We ran DFT-LDA on cubic SrSnO3 (Pm-3m) and found that its cell volume per atom is 12.9 A^3/atom. Experimentally, SrSnO3 (Pnma) has a volume of 13.07 Å³/atom (diffraction).
We ran DFT-LDA on rhombohedral Al2NP (R3m) (-1.5% uniaxial strain along [0001]) and found that its cell volume per atom is 14.6 A^3/atom.
We ran DFT-LDA on bcc elemental iron (Im-3m) and found that its cell volume per atom is 10.6 A^3/atom. In the lab, it shows a volume of 11.78 Å³/atom (diffraction).
We ran PET-OMat-S (machine-learned potential) on orthorhombic CoLaSrO4 (Cmcm) and found that its cell volume per atom is 13.0 A^3/atom.